orthorhombic YGe$_{3}$(100) surface (Cmcm), 6.0 Å thick / PBEsol / surface energy 1.34 J/m²
TiIrCoSi (F-43m), Mg substituting for Ti, 25% Mg / r2SCAN (remark: not the ground state) / theoretical gap between filled and empty levels 0.000 eV
tetragonal CaMgCu (P4/nmm), gold-on-copper substitution (AuCu), 25% Au substitution / HSE06 / density of states within about 0.4 eV of the Fermi level 0.451 states/eV per atom
hexagonal Ru$_{4}$Rh$_{3}$ (P6$_{3}$/m), neutral rhodium vacancy (VRh), supercell of 28 atoms, under ruthenium-rich conditions / MS-PBEl (remark: doubtful: it includes the strain energy of another functional's geometry) / formation energy 2.30 eV
tetragonal ZrTi$_{3}$Mn$_{2}$ (P4/mmm), cobalt-on-manganese substitution (CoMn), 25% Co substitution / PBEsol / density of states within about 0.4 eV of the Fermi level 1.021 states/eV per atom
monoclinic LaSc$_{3}$Lu$_{4}$S$_{12}$ (Pm) / PET-OMAD-S (machine-learned potential) / transverse speed of sound in a polycrystal 2.133 km/s / elastic Debye temperature 256.8 K
tetragonal Fe$_{2}$PdB$_{2}$ (P4/mbm) / WC (remark: doubtful: it includes the strain energy of another functional's geometry) / formation energy -0.14 eV per atom
rhombohedral Hf$_{2}$Cr$_{3}$Al (R$\bar{3}$m) / SOGGA / density of states within about 0.4 eV of the Fermi level 1.088 states/eV per atom
tetragonal Pt$_{4}$Ni(110) surface (I4/m), 4.3 Å thick / BEEF-vdW / density of states within about 0.2 eV of the Fermi level 1.739 states/eV per atom / spin polarisation near the Fermi level -38.49 % / largest spin moment on one atom 0.833 μB
YCoSb2 (P4/nmm) / r2SCAN / density of states within about 0.4 eV of the Fermi level 0.502 states/eV per atom / spin polarisation near the Fermi level -15.89 % / largest spin moment on one atom 1.164 μB
tetragonal Cs$_{2}$CaCl$_{2}$I$_{2}$ (I4/mmm) / r2SCAN / volume 41.2 Å³ per atom
trigonal SrCa$_{3}$Cu$_{4}$(11$\bar{2}$0) surface (P3m1), 10.4 Å thick / r2SCAN / mean distance to the nearest neighbour 2.692 Å / distance between the film's outermost nuclei 8.639 Å / shortest distance between two atoms 2.360 Å
YPt2Al (R-3m), (11-20) surface, 6.5 Å film / PBEsol / theoretical band gap 0.00 eV
monoclinic Ca$_{3}$YZr$_{2}$N$_{6}$(010) surface (C2/m), 10.0 Å thick / HSE06 / density of states within about 0.2 eV of the Fermi level 0.367 states/eV per atom
MoCo3Si5 (I-4m2) / PBEsol / density of states within about 0.4 eV of the Fermi level 0.301 states/eV per atom
rhombohedral RuNi$_{3}$Si$_{4}$ (R3), neutral nickel antisite on the ruthenium site (NiRu), calculated in a cell of 32 atoms / HSE06 / density of states within about 0.4 eV of the Fermi level 0.208 states/eV per atom
β-WP$_{2}$ / PBEsol / lattice constant a 3.147 Å / lattice constant b 11.14 Å / lattice constant c 4.957 Å [experiment: a = 3.165, c = 4.973 Å (beta, orthorhombic, Cmc21 setting, on the paper's own axes)]
RhAs (Pnma), (100) surface, 5.6 Å film / TM / density of states within about 0.2 eV of the Fermi level 0.817 states/eV per atom
monoclinic Mg$_{2}$GaAl$_{2}$InO$_{8}$ (Cm) / LAK (remark: doubtful: it includes the strain energy of another functional's geometry) / energy of mixing from Mg2GaAl3O8 and Mg2GaIn3O8 in the R3m structure 49.11 meV/atom
orthorhombic Ti$_{2}$GeSi$_{3}$(110) surface (Pmm2), 4.5 Å thick / PBEsol / work function 3.98 eV
TiNbVIr, slab cut parallel to the (110) plane, film thickness ~13 Å / optB88-vdW / density of states within about 0.2 eV of the Fermi level 0.841 states/eV per atom
tetragonal Cu$_{2}$P(100) surface (P4/nmm), 10.9 Å thick / mBEEF / density of states within about 0.2 eV of the Fermi level 0.343 states/eV per atom
4H(b)-TaSe$_{2}$, ruthenium-on-tantalum substitution (RuTa) (site 2 of 2), 1/12 substitution / r2SCAN+D3(BJ) / density of states within about 0.4 eV of the Fermi level 0.382 states/eV per atom
triclinic Y$_{2}$C$_{3}$N$_{6}$ (P$\bar{1}$), palladium-on-yttrium substitution (PdY), 1/6 substitution / PBEsol (remark: doubtful) / net spin moment of the cell 0.332 μB / largest spin moment on one atom 0.154 μB